zirconium monosilicide (space group Cmcm, orthorhombic) by LDA => cell volume per atom 20 Å3/atom; vs measured: volume 17.49 Å³/atom (diffraction)
La3FeAl2O9 (space group P4/mmm), -1% uniaxial strain along [001] by GGA-PBEsol => cell parameter a 3.795 Å, cell parameter along the c axis 11.30 Å, crystal density 6.841 g/cc, average nearest-neighbor distance ⟨dNN⟩ 2.041 Å, minimum first-shell coordination distance d_min of Fe 1.898 Å, d_max from Fe to its first coordination shell 1.919 Å
Pd4Au3Ag (space group C2/m) by MACE-MPA-0 (machine-learned potential) => formation energy per atom -0.1 eV atom⁻¹
Ge5Si3 (space group P3m1, trigonal) by r²SCAN => calculated lowest direct band-gap energy E_dir 0.544 eV